Cs2MnP2Se6 (P21/c): theory against experiment

### Highest zone-center phonon (calculated without LO-TO splitting)
| source | value | notes |
|---|---|---|
| r2SCAN+rVV10 | 479 cm⁻¹ | calculated |
| experiment | 481 cm⁻¹ | powder, far-infrared absorption in a CsI pellet |

### Band gap
| source | value | notes |
|---|---|---|
| hybrid DFT (HSE06) | 2.69 eV | calculated |
| r2SCAN+rVV10 | 1.82 eV | calculated |
| experiment | 2.19 eV | powder, 295 K, diffuse reflectance |